## a-In–Ga–Zn–O with cation ratio In:Ga:Zn = 1:3:2, Ga atom (bonded to 4 O; 3.48 Å from the defect) at interstitial H (charge -1; as H on metal; nearest metals In at 1.8 Å, Zn at 2.0 Å, In at 2.8 Å, Ga at 2.9 Å and Zn at 3.2 Å)
HSE06 on r2SCAN geometries results
remark: such values missed their lab check; a learned potential made the glass; usually not the lowest form at this charge
C_Q (e²qQ/h) of ⁷¹Ga: -10.8 MHz

## H2 adsorbed on a free monolayer of MoS2, coverage 0.72 per nm², intact
RPBE-D3//r2SCAN+rVV10 results
remark: not checked against measurements
adsorption energy (negative if bound): -0.06 eV

## CH3CCHCCH on Si-terminated NiSi2(111)
r2SCAN+rVV10//rev-vdW-DF2 results
remark: the same calculation in rev-vdW-DF2 missed its lab check
formation energy relative to CH4(g) and H2(g): 5.95 eV

## a-In–Ga–Zn–O with cation ratio In:Ga:Zn = 5:1:3, In atom (neighbours O at 2.09, 2.10, 2.13 and 2.25 Å; H at 1.87 Å; nearest metal Ga at 2.99 Å; 1.87 Å from the defect) at an O vacancy holding two H (charge +2; as one H on metal and a hydroxyl; the missing O was bonded to 3 In and 1 Zn; nearest metals In at 2.1 Å, In at 2.1 Å, In at 2.6 Å, Zn at 2.7 Å and In at 3.6 Å)
r²SCAN results
remark: such values missed their lab check, which had only other elements; a learned potential made the glass; includes a lasting rearrangement of the glass
¹¹⁵In nuclear quadrupole coupling constant (C_Q): -162 MHz
quadrupolar asymmetry: 0.52

## carbon (space group Fd-3m, no. 227), sulfur diffusing interstitially, path: the lowest for long-range travel, charge 0
PBEsol results
remark: the same calculation in r2SCAN missed its lab check
migration volume (positive if pressure raises the barrier): 1.2 Å³
strain derivative of the migration barrier for biaxial strain in the (001) plane (tensile positive), minimum over orientations: -89 meV/%
strain derivative of the migration barrier for biaxial strain in the (001) plane (tensile positive), maximum over orientations: -41 meV/%
minimum strain derivative of the migration barrier over orientations, uniaxial stress along [110] (tensile strain positive): -237 meV/%
highest change in migration barrier per unit tensile strain over all orientations, uniaxial stress along [110]: 197 meV/%

## Ag at the Σ5 (210)[001] symmetric tilt grain boundary in bcc Mo, substituting for Mo, 1.13 solute atoms per nm²
r²SCAN results
minimum Ag-Mo internuclear distance: 2.87 Å
Bader partial charge on the Ag solute: -0.51 e
Δδn (normal expansion, relative to clean GB): 0.02 Å

## PtAl2 (space group Fm-3m), H migration by the interstitial mechanism
r²SCAN results
remark: not checked against measurements
3D migration energy barrier Em without zero-point correction: 0.23 eV

## trititanium pentaoxide (space group C2/m, no. 12)
rev-vdW-DF2 results
average volume per atom: 10.8 A^3/atom
experiment: volume 10.93 Å³/atom (diffraction)

## amorphous InGaZnO4 with a low mass density of 5.24 g cm⁻³, Zn atom (neighbours O at 1.96, 1.97, 1.97 and 2.00 Å; nearest metal Ga at 2.76 Å), defect-free quenched configuration #2
r²SCAN results
remark: not checked against measurements; a learned potential made the glass
Zn 1s BE shift (initial state only) vs. mean Zn BE of the defect-free film: 0.09 eV

## a single Rh adatom on Rh(111) with Pt in a quarter of its top layer
r2SCAN+rVV10 results
remark: not checked against measurements; functionals disagree on its spin; the slab's magnetism may be an artefact; the added element's arrangement is assumed
adatom migration barrier for hopping in the most favorable direction: 0.227 eV

## gas-phase reaction CF2CCHC(CF2)OH → CF2CCCCF2 + H2O
r2SCAN-D4//PBE0-D3(BJ) results
remark: not checked against measurements
ΔH_298K of reaction: 112.6 kJ mol⁻¹

## Al-for-Hf substitution at a (011)-plane 90° domain wall with head-to-tail polarization in the Pca2_1 phase of HfO2, twin wall (a,b,c) → (a,c,b), defect of charge -1 at fractional coordinates (0, 0, 0) of the nonpolar parent phase, one per 74 Å² of wall, no oxygen leaves its cation tetrahedron as the wall moves
r2SCAN on r2SCAN+rVV10 geometries results
remark: not checked against measurements
total barrier to moving the same area of domain wall with no defect present: 0.064 eV

## bare W(110) versus amorphous SiO2 with 4.1 OH per nm², initial uptake of HfI4 after the inhibitor bis(dimethylamino)dimethylsilane (100 Pa; a full layer wherever it stays), precursor at 10 Pa
transition-state theory on rev-vdW-DF2//r2SCAN+rVV10 (no better than guessing on published processes) results
remark: this method missed its lab check on sticking probabilities; first steps on ideal surfaces, not a film's selectivity; one patch of a glass that a learned potential made; the limits are for a further step that takes 1 s or no time; the reference surface relaxed to a lower form; the slab has a lower form; this approach missed its lab check on selectivity; uptake on SiO2 may be too high; uptake on W(110) is rough
lower limit of the common logarithm of the W(110)-to-SiO2 uptake-rate ratio at 150 °C: -7.4
lower limit of the common logarithm of the W(110)-to-SiO2 uptake-rate ratio at 250 °C: -5.8
orders of magnitude by which uptake on W(110) is faster than on SiO2 at 150 °C, upper limit: -1.9
orders of magnitude by which uptake on W(110) is faster than on SiO2 at 250 °C, upper limit: -1.4

## RhCl3 adsorbed on Si-terminated MnP-type RhSi(011) (axes b < a < c)
detailed balance with unit sticking on rev-vdW-DF2 results
remark: this method missed its lab check on binding energies; some starts fell apart, so it may be short-lived
log10 of the desorption rate constant in s⁻¹ at 200 °C: -32.0
log10 of the desorption rate constant in s⁻¹ at 300 °C: -23.3
log10 of the desorption rate constant in s⁻¹ at 400 °C: -17.2

## gas-phase reaction V(OtBu)4 + H2O → V(OH)(OtBu)3 + tBuOH
ωB97M-V//PBE0-D3(BJ) results
remark: not checked against measurements; the barrier from the reactants' complex may be much higher
ΔH^‡ at 298 K for one step, referenced to isolated reactants: 41.1 kJ mol⁻¹
ΔG‡ (298 K, 1 bar), one step, relative to separated reactants: 92 kJ mol⁻¹
ΔG‡ (500 K, 1 bar), one step, relative to separated reactants: 125 kJ mol⁻¹
ΔG‡ (700 K, 1 bar), one step, relative to separated reactants: 157 kJ mol⁻¹

## the aqueous cleavage of the Si-O bond of Si(OH)3-OH by HF, no further explicit waters, etchant at 1 mol/L, associative path
ωB97M-V/SMD//B3LYP-D4 results
remark: this method missed its lab check
ΔE_elec of the reactant complex vs. separated reactants: -27.5 kJ mol⁻¹
electronic energy of TS1 (Si–F bond formation and H transfer) relative to the separated reactants: 53.8 kJ mol⁻¹
E_elec rel. to isolated reactants (INT, adduct): -45.9 kJ mol⁻¹
ΔE(TS2, Si–O cleavage) relative to separated reactants: -43.7 kJ mol⁻¹
electronic energy of the product complex relative to the isolated reactants: -62.1 kJ mol⁻¹